Computed values

| crystal | symmetry | case | functional | remark | result | measured |
|---|---|---|---|---|---|---|
| Ba2NbSnO6 | P4/mmm | - | MACE-MPA-0 (machine-learned potential) | - | bulk modulus 108 GPa | - |
| ordered Hf<sub>0.5</sub>Zr<sub>0.5</sub>O<sub>2</sub> | P-4m2, no. 115 | - | WC | - | mean electron effective mass 0.86 m_e | - |
| Ga1 Ir1 Th1 | P-62m, no. 189 | - | PBEsol | - | formation energy -0.90 eV/atom | - |
| LiAsSe2 | C2/m | started as C2/m | GW (G0W0@PBEsol) | doubtful: the step to a band edge, which was taken from another method's bands, may not hold here | calculated band gap 0.18 eV | LiAsSe2 (Cc): band gap = 1.11 eV (powder) |